Computed values

Co3V4O6F6 in #5
functional: PBE+U
volume: 13.8 Å³ per atom

PdSn in #62, -1.6% uniaxial strain parallel to [010]
functional: DFT-r2SCAN
volume: 19.5 Å³ per atom
experiment: unstrained PdSn (Pnma): volume = 18.74 Å³/atom (diffraction)

Mg4RuAg3 in #123
functional: BEEF-vdW
volume: 18.1 Å³ per atom

HfNbInC in #164
functional: OFR2
volume: 16.4 Å³ per atom

C12H4Br4O2 in P21/c
functional: r2SCAN+D3(BJ)
volume: 14.4 Å³ per atom
experiment: volume = 14.55 Å³/atom (100 K, diffraction)

chalcopyrite LGSe
functional: DFT-r2SCAN
volume: 23.3 Å³ per atom
experiment: LiGaSe2 (Pna21): volume = 22.98 Å³/atom (diffraction)

ScAgV2O7 in #5, -0.8% uniaxial strain parallel to [100]
functional: DFT-PBEsol
volume: 13.5 Å³ per atom

ordered W0.5Mo0.5O3 in #160, biaxially strained by -1.5% in the (0001) plane
functional: DFT-PBEsol
volume: 13.8 Å³ per atom

CrGeF4 in #15, pressure: 3 GPa
functional: MACE-MPA-0 (machine-learned potential)
volume: 13.9 Å³ per atom

tetragonal SrZrO3 in I4/mcm, at 3 GPa
functional: DFT-PBEsol
volume: 13.5 Å³ per atom
experiment: SrZrO3 (Pnma) at ambient pressure: volume = 13.79 Å³/atom (diffraction)

Nb4ReMo in #65, pressure: 6 GPa
functional: PET-OMat-S (machine-learned potential)
volume: 16.8 Å³ per atom

Nb3Al2Mo4 in #164, -4.5% uniaxial strain parallel to [1-100]
functional: DFT-r2SCAN
volume: 16.1 Å³ per atom